Computed values

RuCuBaYO5 in P4mm, tetragonal was studied in SCAN, where its magnetic moment equals 0.00 μB/atom.

ReO3-type aluminum fluoride was studied in HSEsol, where its computed bandgap equals 9.72 eV. In the lab, AlF3 (R-3c) shows a band gap of 11.0 eV (approximate value).

Within MACE-MPA-0 (machine-learned potential), nickel trialuminide in R-3m, rhombohedral is found to have a formation energy from the elements of -0.22 eV atom⁻¹. Experiment gives NiAl3 (ε, Pnma) a formation enthalpy of -150.7 kJ/mol.

ScInO3 in P6_3/mmc, hexagonal was studied in DFT (PBE), where its computed Eg (direct) equals 2.422 eV.

ordered Sn0.5Ge0.5O2 in I4_1md, tetragonal ((001)-plane biaxial strain: +3%) was studied in revPBE+D3 (remark: doubtful: the gap is so narrow that the bands may be inverted), where its me* equals 0.15 m_0.

BiSnCuAu in P3m1, trigonal was studied in DFT (PBE), where its DOS near EF (about ±0.2 eV) equals 0.451 states/eV per atom, its unscreened plasma energy averaged over polarisation directions equals 7.234 eV, its intraband plasma frequency ωp (E ∥ ab) equals 7.665 eV, its c-axis Drude plasma frequency equals 6.284 eV, its direction-averaged ρλ equals 10.23 10⁻¹⁶ Ω m² and its bulk resistivity × MFP, basal plane equals 9.252 10⁻¹⁶ Ω m².

Within DFT (PBEsol), AlIn2AsSb2 in P3m1, trigonal ((0001)-plane biaxial strain: -0.8%) is found to have a total energy per atom referenced to zero strain of 1.206 meV atom⁻¹ and a mean in-plane stress σ∥ (positive = tensile) of -0.796 GPa.

Within DFT (r2SCAN), zinc-blende niobium nitride (remark: doubtful: it includes the strain energy of another functional's geometry) is found to have a formation energy from the elements of -0.91 eV atom⁻¹. In experiments on NbN (ε, hexagonal, P63/mmc), the formation enthalpy is -234 kJ/mol.

GeSiN2O in P2_1, monoclinic ((100)-plane biaxial strain: +3%) was studied in SevenNet-0 (machine-learned potential), where its total energy per atom referenced to zero strain equals 15.42 meV atom⁻¹ and its mean in-plane stress σ∥ (positive = tensile) equals 6.199 GPa.

Within MACE-MPA-0 (machine-learned potential), Co6NbTi in P-6m2, hexagonal is found to have a V/N of 12.1 Å³ per atom.

Within DFT (PBE), ordered Al0.5Ga0.5As in P3m1, trigonal is found to have a density ρ of 4.327 g/cc, a nearest-neighbor distance averaged over all atoms of 2.483 Å, a unit cell dimension a of 4.050 Å, a cell parameter along the c axis of 13.32 Å and an avg. NN distance at the As site (4 neighbors) of 2.486 Å.

Within DFT (LDA), tungsten carbide in P6_3mc, hexagonal ((0001)-plane biaxial strain: +3.6%) is found to have a DOS near EF (about ±0.2 eV) of 0.433 states/eV per atom, a total energy per atom referenced to zero strain of 55.11 meV atom⁻¹ and a mean in-plane stress σ∥ (positive = tensile) of 20.57 GPa.

ZrTaSi2 in R-3m, rhombohedral was studied in DFT (PBEsol), where its unit cell dimension a equals 3.691 Å, its cell parameter along the c axis equals 18.04 Å, its density ρ equals 7.686 g/cc, its nearest-neighbor distance averaged over all atoms equals 2.585 Å, its shortest bond length from Zr to its first coordination sphere equals 2.655 Å and its distance from Zr to its farthest first-shell neighbor equals 2.655 Å.

Zr4C3N in Pm-3m, cubic was studied in PET-MAD-S 1.6 (machine-learned potential), where its formation energy from the elements equals -1.33 eV atom⁻¹.

Ti3TaAl8 in Imm2 (-2% biaxial strain in the (010) plane) was studied in DFT (PBEsol), where its unit cell dimension a equals 3.851 Å, its b-axis length equals 3.998 Å, its cell parameter along the c axis equals 23.71 Å, its density ρ equals 4.917 g/cc, its nearest-neighbor distance averaged over all atoms equals 2.681 Å and its shortest bond length from Ta to its first coordination sphere equals 2.698 Å.

Within PET-MAD-S 1.6 (machine-learned potential), cinnabar-type mercury telluride ((0001)-plane biaxial strain: +2.25%) (remark: without LO-TO splitting) is found to have a top zone-centre optical mode of 183 1/cm. Experimentally, HgTe (zinc blende, F-43m) has a highest zone-centre phonon of 116 cm⁻¹ (film, 1.5 K, resonant Raman scattering).